mBJ predicts that 2H-WTe2 [P63/mmc, hexagonal] (ε_biax = +2.4% in the (0001) plane, all other strains zero) has a theoretical band gap Eg of 0.71 eV. Measurements on WTe2 (1T' monolayer, Pmn21) find a band gap of 0.06 eV (monolayer, film, ARPES).